Simulation summary

Q: What does DFT-LDA give for Ca4Ru (Pm-3m)?
A: The Poisson's ratio (Hill average) is 0.290, the longitudinal speed of sound in a polycrystal is 4.630 km/s, the transverse speed of sound in a polycrystal is 2.519 km/s and the elastic Debye temperature is 266.2 K.

Q: What does HISS give for Ga3AlSeTe5 (Cm)?
A: The computed band gap is 1.50 eV.

Task: estimate the HSE06+D3(BJ) result for MoSTe (Cm).
Answer: computed smallest direct gap 1.727 eV

Q: What does r2SCAN meta-GGA give for RbTlIn2Cl4 (P2/m) ((010)-plane biaxial strain: +2.4%)?
A: The lowest optical phonon at the zone centre (negative if imaginary) is -62.64 cm⁻¹, the mean electronic relative permittivity is 3.755 and the long-wavelength refractive index (mean over directions) is 1.938.

Q: What does r²SCAN50 give for MgCu2SnSeTe3 (Cm)?
A: The computed smallest direct gap is 3.072 eV.

Task: estimate the HSE06 hybrid DFT result for InGa2N3 (Imm2) (+2% biaxial strain in the (100) plane, other dimensions held).
Answer: computed band gap 1.59 eV

Q: What does rVV10 give for C40 VSi2 (P6222)?
A: The volume is 12.9 Å³/atom.
Experiment gives it a volume of 12.82 Å³/atom (diffraction).

Task: estimate the r²SCAN+D3(BJ) result for Hf3S2Se3Te (P3m1) ((0001)-plane biaxial strain: -1.6%).
Answer: volume 24.5 Å³/atom

Q: What does r2SCAN meta-GGA give for IrRhAl2 (Fm-3m)?
A: The volume is 13.3 Å³/atom.

Task: estimate the DFT (PBEsol) result for In4NAs3 (Amm2).
Answer: volume 24.5 Å³/atom

Q: What does DFT-LDA give for Sb3Ga2As5 (R3m)?
A: The formation energy is 0.09 eV/atom.

Q: What does rVV10 give for WMo2STe3Se2 (Cm)?
A: The formation energy is -0.38 eV/atom.

Task: estimate the HSE06 hybrid DFT result for Y3SbBi2 (P-3m1).
Answer: formation energy -1.24 eV/atom

Q: What does DD-r²SCANH give for InB4P4Sb (I-4)?
A: The computed band gap is 1.65 eV.

Q: What does HSE06 hybrid DFT give for In2Al2PAs3 (P3m1) (+2.4% biaxial (10-10) strain at constant perpendicular cell length)?
A: The lowest optical phonon at the zone centre (negative if imaginary) is 45.43 cm⁻¹.

Task: estimate the WC result for LuZnNO (P4/mmm).
Answer: density of states within about 0.2 eV of the Fermi level 0.025 states/eV per atom